Calculated properties

| Crystal | Space group | System | experiment | Method | Remark | Volume [Å³ per atom] |
|---|---|---|---|---|---|---|
| vanadium phosphide (VP) | Fm-3m, No. 225 | - | VP (P63/mmc): volume 13.62 Å³/atom (diffraction) | RPBE | doubtful | 14 |
| BaSrRu2O6 | Amm2 | -0.5% uniaxial strain along [001] | - | PBEsol | - | 12 |
| monoclinic barium bismuthate | C2/m, No. 12 | biaxially strained by +0.5% in the (001) plane | unstrained BaBiO3 (C2/m): volume 16.35 Å³/atom (diffraction) | r2SCAN | - | 17 |
| rock-salt niobium carbide | Fm-3m, No. 225 | - | volume 11.16 Å³/atom (diffraction) | r2SCAN | - | 11 |
| CrMoB8 | C2/m, No. 12 | biaxially strained by +1% in the (010) plane | - | PET-OMat-S (machine-learned potential) | - | 8 |
| Ti3GeO8 | Cm | - | - | PBE | - | 12 |
| GeSc4Te7 | P-3m1, No. 164 | - | - | rev-vdW-DF2 | - | 29 |
| In3Li5O4 | C2/m, No. 12 | pressure: 5 GPa | - | PBEsol | - | 12 |
| tetragonal barium titanate | - | biaxially strained by +0.5% in the (100) plane | unstrained BaTiO3 (P4mm): volume 12.86 Å³/atom (diffraction) | rigid-ion Morse (force field) | doubtful | 13 |
| BiNb2Ge2Sb | P4mm, No. 99 | biaxially strained by -0.8% in the (100) plane | - | PBEsol | - | 19 |
| fcc gold | - | - | volume 16.88 Å³/atom (293 K, diffraction) | optB88-vdW | - | 18 |
| GeBiSbSe4 | R3m | - | - | LDA | - | 25 |
| α-gallium oxide | - | biaxially strained by -2.4% in the (0001) plane | unstrained Ga2O3 (C2/m): volume 10.44 Å³/atom (273 K, diffraction) | PET-OMat-S (machine-learned potential) | - | 10 |
| MoNbCN | Pmm2 | - | - | SCAN | - | 11 |
| ψ-Au3In2 | - | - | - | r2SCAN | - | 21 |
| ordered Ge0.875Si0.125 | P3m1, No. 156 | uniaxially strained by -2.25% along [11-20] | - | r2SCAN | - | 22 |